Computed values

crystal & space group & method & result & lab value \\
\hline
Au2BiI & P3m1 & r²SCAN & average volume per atom 31.3 A^3/atom & - \\
Sr$_9$FeO$_{10}$ & #47 & r2SCAN+U & crystallographic density D$_x$ 5.02 g/cm³; decomposition energy ΔE$_d$ (compound minus competing phases) 12 meV/atom & - \\
CsSrThF$_7$ & #44 & HSE06 & formation enthalpy -3.88 eV/atom & - \\
RbFeCl3 & Cmmm & r2SCAN+U+rVV10 & net spin moment 0.00 Bohr magnetons per atom & - \\
CdFe$_2$F$_6$ & #12 & HSE06 & band gap narrowing due to parallel spin alignment (HSE06) 0.13 eV; E$_g$ (HSE06, FM) 2.10 eV & - \\
KNaCaPb & F-43m & r²SCAN & average volume per atom 31.6 A^3/atom & - \\
IrPtCu$_2$Zn$_4$ & #123 & r²SCAN & bulk modulus B 172 GPa & - \\
double perovskite Sr$_2$HoRuO$_6$ & - & r²SCAN & average volume per atom 13.6 A^3/atom & volume = 13.62 Å³/atom (diffraction) \\
InTeF7 & P-1 & r2SCAN+rVV10 & interlayer slip barrier per unit area 11.64 meV Å⁻²; interlayer slip barrier (harder-to-shear interface if there are two) 11.64 meV Å⁻² & - \\
rock-salt hafnium nitride & #225 & r²SCAN & average volume per atom 11.6 A^3/atom & volume = 11.53 Å³/atom (diffraction) \\
CuAlS$_2$ (copper aluminum disulfide) & #216 & HSE06 & calculated direct band gap 0.41 eV & CuAlS2 (chalcopyrite, I-42d): band gap = 3.5 eV (298 K) \\
AgCd$_2$Ti$_2$F$_{14}$ & #4 & r2SCAN+U & max. atomic moment 0.42 Bohr magnetons; volume magnetization μ$_{0M}$ 0.00 T; E(lowest non-FM order) − E(FM) -49 meV per magnetic atom & - \\
NbFe3B2 & P6/mmm & GGA-PBE & max. atomic moment 0.35 Bohr magnetons; volume magnetization μ$_{0M}$ 0.18 T; absolute DOS spin polarization at E$_F$ 48 %; E(lowest non-FM order) − E(FM) 9 meV per magnetic atom & - \\
ordered Rb$_{0.5}$Na$_{0.5}$NO$_3$ & #5 & r²SCAN & net spin moment 0.00 Bohr magnetons per atom & - \\
Hg$_2$SnSe$_4$ & #82 & r²SCAN & crystallographic density D$_x$ 6.83 g/cm³; decomposition energy ΔE$_d$ (compound minus competing phases) 1 meV/atom; cohesive energy 2.37 eV/atom & density = 7.13 g/cm³ (thiogallate (defect chalcopyrite), calculated from lattice parameters, X-ray) \\
YScCo2Ge4 & P21/m & r²SCAN & crystallographic density D$_x$ 6.64 g/cm³; decomposition energy ΔE$_d$ (compound minus competing phases) 46 meV/atom; cohesive energy 4.67 eV/atom; electronic DOS g(E$_F$) 0.46 per eV per atom & - \\